{"compound": "Ag2Cu3", "space_group": "P4/mmm", "system": "(100) surface, 4.2 Å film", "method": "HISS", "average DOS within approximately ±0.2 eV of the Fermi level [states/eV per atom]": 0.226}
{"compound": "Ce₂Si₇", "space_group": "Cmmm, no. 65", "system": "(110) surface plane, film thickness 17.1 Å", "method": "HSE06", "average DOS within approximately ±0.2 eV of the Fermi level [states/eV per atom]": 0.505}
{"compound": "strontium orthovanadate (Sr₃V₂O₈)", "space_group": "R3̄m, no. 166", "system": "strontium-site titanium (10-fold site), 1 of 6 replaced", "method": "PBEsol", "substitution energy [eV]": 3.92}
{"compound": "calcium hexafluorotitanate (CaTiF₆)", "space_group": "Fm3̄m, no. 225", "system": "(001) surface plane, film thickness 12.3 Å", "method": "HSE06", "surface energy γ [J/m²]": 0.30}
{"compound": "Ni8AgCu4Sn3", "space_group": "Pmmm", "system": "Ge substituting for Sn (site 1 of 2), 1 in 6", "method": "HSE06", "remark": "doubtful: it includes the strain energy of another functional's geometry", "substitution energy [eV]": -0.20}
{"compound": "RhCo8", "space_group": "I4/mmm", "system": "neutral Co vacancy (next to 10 Co and 2 Rh), 27-atom cell", "method": "GAM", "average DOS within approximately ±0.4 eV of the Fermi level [states/eV per atom]": 1.075, "degree of spin polarisation around E_F [%]": -75.22, "net spin magnetic moment per cell [Bohr magnetons]": 43.5, "maximum site-projected spin moment [Bohr magnetons]": 1.872}
{"compound": "In₄GaPSb₄", "space_group": "Cm, no. 8", "system": "neutral antimony vacancy (site 4 of 4), 30 atoms/cell", "method": "HSE06", "computed electronic gap between occupied and empty levels [eV]": 0.000}
{"compound": "ditantalum nitride (Ta₂N)", "space_group": "P3̄1m, no. 162", "system": "tantalum-site cobalt, 1 of 18 replaced", "method": "r2SCAN", "substitution energy [eV]": 2.37}
{"compound": "InMn2GaO6", "space_group": "R3", "method": "TASK", "maximum site-projected spin moment [Bohr magnetons]": 4.396}
{"compound": "ZrGe4SiN8", "space_group": "R3m", "system": "neutral N vacancy (next to 3 Ge and 1 Si), 28-atom cell", "method": "LDA", "remark": "doubtful", "net spin magnetic moment per cell [Bohr magnetons]": 0.356, "maximum site-projected spin moment [Bohr magnetons]": 0.031}
{"compound": "BaGa", "space_group": "I4/mmm", "system": "(100) surface, 7.3 Å film", "method": "PBEsol", "average DOS within approximately ±0.2 eV of the Fermi level [states/eV per atom]": 0.954}
{"compound": "Y₂CoIn₈", "space_group": "Cmmm, no. 65", "system": "yttrium-site lutetium, 1 of 6 replaced", "method": "HSE06", "average DOS within approximately ±0.4 eV of the Fermi level [states/eV per atom]": 0.332}
{"compound": "InAl3P2As2", "space_group": "Cm", "system": "Sb substituting for P (next to 3 Al and 1 In), 1 in 8", "method": "SOGGA", "remark": "doubtful: it includes the strain energy of another functional's geometry", "substitution energy [eV]": 0.95}
{"compound": "NbW₄Mo", "space_group": "C2/m, no. 12", "system": "tungsten-site zirconium (next to 2 Mo, 1 Nb and 5 W), 1 of 24 replaced", "method": "HSE06", "remark": "doubtful", "average DOS within approximately ±0.4 eV of the Fermi level [states/eV per atom]": 0.366}
{"compound": "Hf6Ta2Si2GeC", "space_group": "C2", "method": "PBEsol", "bulk modulus K [GPa]": 172}
{"compound": "CaAsSe₃", "space_group": "P1, no. 1", "method": "PBEsol", "formation energy per atom [eV atom⁻¹]": -0.78}
{"compound": "Ba₂FeWO₆", "space_group": "Fm3̄m, no. 225", "system": "iron-site bismuth, 1 of 4 replaced", "method": "r2SCAN", "remark": "doubtful: the run may have ended in a false, metastable or unconverged electronic or spin state", "average DOS within approximately ±0.4 eV of the Fermi level [states/eV per atom]": 0.147, "degree of spin polarisation around E_F [%]": -98.17}
{"compound": "NbSi₄C₅", "space_group": "I4̄m2, no. 119", "system": "carbon-site nitrogen (site 2 of 3), 1 of 25 replaced", "method": "r2SCAN+SOC", "remark": "doubtful: it includes the strain energy of another functional's geometry", "substitution energy [eV]": -0.88}
{"compound": "chalcopyrite magnesium silicon phosphide", "system": "magnesium-site cobalt, 1 of 16 replaced", "method": "HSE06", "computed maximum bandgap in the neighbourhood of the Fermi energy [eV]": 1.892, "computed electronic gap between occupied and empty levels [eV]": 1.892, "net spin magnetic moment per cell [Bohr magnetons]": 3, "maximum site-projected spin moment [Bohr magnetons]": 2.522, "expt.": "undoped MgSiP2 (chalcopyrite, I-42d): band gap 2.34 eV (UV-vis-NIR transmittance)"}
{"compound": "SiGe", "space_group": "P4₁22, no. 91", "system": "(001) surface plane, H-passivated thin film, t = 6.9 Å", "method": "GAM", "computed smallest valence-to-conduction band gap at the same k-point [eV]": 1.993}
{"compound": "MgSc₁₄Hf", "space_group": "P4/mmm, no. 123", "system": "neutral scandium vacancy (site 1 of 5), 32 atoms/cell", "method": "HISS", "average DOS within approximately ±0.4 eV of the Fermi level [states/eV per atom]": 1.117}
{"compound": "MnAlSi", "space_group": "I4mm, no. 107", "method": "PBEsol", "formation energy per atom [eV atom⁻¹]": -0.48}
{"compound": "MoPt₂Si₃", "space_group": "Pmc2₁, no. 26", "system": "neutral interstitial molybdenum, 24-site supercell, all Δμ = 0 relative to the elemental phases", "method": "SevenNet-0 (machine-learned potential)", "formation energy [eV]": 1.81}
{"compound": "Fe₄Co₃", "space_group": "R3̄m, no. 166", "system": "(0001) surface plane, film thickness 11.3 Å", "method": "r2SCAN", "surface energy γ [J/m²]": 2.63}
{"compound": "RuCo₄Ni", "space_group": "Amm2, no. 38", "system": "(110) surface plane, film thickness 6.4 Å", "method": "r2SCAN", "electron work function [eV]": 4.51}
{"compound": "Zn2Al3", "space_group": "P-3m1", "method": "PBEsol", "computed energy gap [eV]": 0.00}
{"compound": "delafossite CuInO2", "space_group": "R-3m", "method": "HSE06", "lattice parameter a [Å]": 3.310, "c [Å]": 17.34, "expt.": "a = 3.292, c = 17.388 Å (delafossite)"}
{"compound": "silver indium selenide (AgInSe₂)", "space_group": "R3̄m, no. 166", "system": "(112̄0) surface plane, film thickness 7.9 Å", "method": "PET-OMat-S (machine-learned potential)", "surface energy γ [J/m²]": 0.09}
{"compound": "GeSe2", "space_group": "I-42d", "system": "Zn substituting for Ge, 1 in 10", "method": "HSE06", "computed maximum bandgap in the neighbourhood of the Fermi energy [eV]": 2.031, "computed electronic gap between occupied and empty levels [eV]": 0.000, "net spin magnetic moment per cell [Bohr magnetons]": 2, "maximum site-projected spin moment [Bohr magnetons]": 0.243, "expt.": "undoped GeSe2 (amorphous): optical gap 2.1 eV (298 K)"}
{"compound": "ZrTaSn₂Se₈", "space_group": "P2/m, no. 10", "system": "ultrathin sheet, 1 monolayer", "method": "r2SCAN+D3(BJ)", "computed energy gap [eV]": 0.00}
{"compound": "GaAl₅Sb₆", "space_group": "Pmm2, no. 25", "system": "aluminum-site silicon (site 2 of 3), 1 of 10 replaced", "method": "PBEsol", "R(589 nm) [%]": 41.86, "n(589 nm)": 4.450, "extinction coefficient k at 589 nm": 0.955, "n(193 nm)": 0.737, "extinction coefficient k at 193 nm": 2.140}
{"compound": "rock-salt chromium nitride", "space_group": "Fm3̄m, no. 225", "method": "HSE03", "remark": "not the ground state", "maximum site-projected spin moment [Bohr magnetons]": 2.882, "expt.": "ordered moment 2.4 μB (for Cr, in the orthorhombic phase below the Néel point, by neutron diffraction)"}